Calculated properties

As measured, PbSe (Fm-3m) at ambient pressure has a bulk modulus of 54.1 GPa. Calculations on cubic PbSe (lead(II) selenide) (Fm3̄m) (pressurized to 4 GPa) with r2SCAN meta-GGA yield a compression modulus of 69 GPa.
With MACE-MPA-0 (machine-learned potential), we obtain for rhombohedral Li₄In₂GaSb (R3̄m) a compression modulus of 30 GPa.
With SevenNet-l3i5+D3(BJ) (machine-learned potential), we obtain for Y6TaNbO14 (C2/m) a compression modulus of 166 GPa.
Calculations on AgLi (P4/mmm) with PET-OMat-S (machine-learned potential) yield a compression modulus of 39 GPa.